Formula	Space group	System	Functional	Remark	Result	measured
Al3Ga2P2Sb3	R3m	under an applied pressure of 1.5 GPa	PET-OMAD-S+D3(BJ) (machine-learned potential)	without LO-TO splitting	ω_max(Γ) 397 cm^-1	-
CsNa4Rb3Se2Te2	I4mm	-	DFT-r2SCAN	-	volume per atom 35.0 Å^3/atom	-
GaIn2P3	P3m1	ε_biax = -2.25% in the (0001) plane, all other strains zero	DFT-r2SCAN	-	strain-induced change in total energy 14.23 meV/atom; mean biaxial stress (tension positive) -4.386 GPa	-
Br6Mo	R-3	under an applied pressure of 8 GPa	DFT-HSE06	-	theoretical band gap E_g 0.19 eV	-
AgI6LiPb2	R3	under an applied pressure of 8 GPa	DFT-HSE06	-	theoretical min. direct gap 3.309 eV	-
AgGaGeSe4	I-4	uniaxially strained by +2.4% along [100], zero transverse strain	DFT-HSE06	-	theoretical band gap E_g 2.10 eV	unstrained AgGaGeSe4 (tetragonal): band gap 2.27 eV
CdCu2S2SnTe2	C2	-	DFT-PBEsol	-	bulk elastic modulus 61 GPa	-
C3N6Y2	C2/m	-	PET-OMAD-S (machine-learned potential)	-	bulk elastic modulus 105 GPa	-
MnFeZn2	Fm-3m	-	DFT-HSE06	-	theoretical band gap E_g 0.00 eV	-
AlMgZn	Cmcm	-	optB88-vdW	-	theoretical band gap E_g 0.00 eV	-
B8P5Sb3	Pm	-	DFT-r2SCAN	-	hole effective mass (harmonic mean over directions) 0.364 m_e	-
Zn2GaAl2	P2/m	-	r²SCAN+rVV10	doubtful: it includes the strain energy of another functional's geometry	E_f 0.15 eV atom⁻¹	-
RuTaZr	I4mm	-	DFT-PBEsol	-	electrical resistivity at 300 K 8.6 μΩ·cm	-
NbCr2C2	R-3m	-	DFT-PBEsol	without LO-TO splitting	ω_max(Γ) 628 cm^-1	-
BaNiO3	P6_3mc	under uniaxial strain of -1.5% in the [11-20] direction	DFT-PBEsol	-	strain-induced change in total energy 1.400 meV/atom; stress along the uniaxial loading direction (positive for tension) -2.172 GPa	-
AlCsF4	P4/mmm	in the unit cell of RbAlF4	DFT-PBEsol	-	theoretical band gap E_g 7.26 eV	-
AgSO4	P-1	+1.5% biaxial strain in the (010) plane	TM	-	DOS near E_F (about ±0.4 eV) 0.318 states/eV per atom	-
AgLa2	P4/mmm	-	DFT-PBEsol	-	bulk elastic modulus 38 GPa	-
Al3BN2P2	Cm	-	DFT-HSE06	-	theoretical band gap E_g 1.13 eV	-
SbSe2Te3	Pm	-	DFT-r2SCAN	-	D_calc 5.967 g/cm³; mean nearest-neighbour distance 2.734 angstrom; lattice parameter a 5.494 angstrom; lattice parameter b 4.139 angstrom; lattice parameter c 8.122 angstrom; cell angle beta (conventional cell) 93.45 degrees	-
HfSiO4	I41/amd	-1.5% biaxial strain in the (001) plane	PET-OMat-S+D3(BJ) (machine-learned potential)	-	mean κ_lat (T = 300 K) 19.52 W m-1 K-1; κ_lat ⊥ c at 300 K 19.21 W m-1 K-1; lattice thermal conductivity κ_L along c at 300 K 20.12 W m-1 K-1; lattice thermal conductivity (κ_xx + κ_yy + κ_zz)/3 at 300 K with one isotope per element 19.67 W m-1 K-1	unstrained HfSiO4 (I41/amd): thermal conductivity 11 W/(m K) (polycrystal, 295 K)
Ge4TaV	C2/m	under an applied pressure of 5 GPa	r²SCAN+SOC	-	volume per atom 14.9 Å^3/atom	-
TiSnSe4	C2/m	-	HSE06+D3(BJ)	-	volume per atom 22.8 Å^3/atom	-
NiAs-type BaO	P6_3/mmc	-	r²SCAN+D3(BJ)	-	static dielectric constant ε_0 22.0	BaO (Fm-3m): static permittivity 34 (at 248 and 333 K, 600 MHz)